First-principles data

Cd1 Nd2 Sb4 (P$\bar{4}$m2)
functional: r2SCAN+rVV10
remark: 4f moments left out
magnetization M: 0.00 μB per atom

tetraphosphorus hexasulfide (P2$_{1}$/m)
functional: derived from HSE06, and from the study of self-trapping (r2SCAN+rVV10, with the carrier's self-interaction removed), with any spin-orbit correction
calculated band gap (including any spin-orbit correction) minus the self-trapped hole level depth: 2.57 eV

Ca2 P2 Zn1 (Cmc2$_{1}$)
functional: r2SCAN+rVV10
B$_{0}$: 60 GPa

Hf1 Mn6 Sn6(10$\bar{1}$1) (P6/mmm)
functional: RPBE
γ$_{surf}$: 0.94 J/m^2

Ag1 Hg2 In1 Te4 (I$\bar{4}$2m)
functional: HSE06+D3
enthalpy of formation: -0.25 eV per atom

La4Bi3 (I-43d), (310) surface
functional: r2SCAN+rVV10
γ$_{surf}$: 0.91 J/m^2

trirutile iron tellurate
functional: r2SCAN+U
calculated minimum vertical gap between the valence and conduction bands: 2.30 eV
calculated band gap in the presence of spin-orbit coupling: 2.25 eV

Ga12 Mg1 Y4 (Im$\bar{3}$m)
functional: r2SCAN+rVV10
r2SCAN full-QHA average linear CTE at 300 K: 16.8 10⁻⁶/K
r²SCAN fraction of the positive part of CTE(300 K) compensated by modes with γ$_{i}$ < 0: 0.00 %

gupeiite (triiron silicide), (110) slab
functional: r2SCAN
γ$_{surf}$: 2.13 J/m^2

BaZnGeSe4 (Ama2)
functional: HSE06
calculated bandgap: 2.49 eV
observed: band gap 2.46 eV (powder)

Ge3 Sc1 (Cmcm)
functional: r2SCAN
average volume per atom: 18.5 Å³/atom

K3 Nb1 Se4 (Pnma)
functional: HSE06
calculated bandgap: 2.66 eV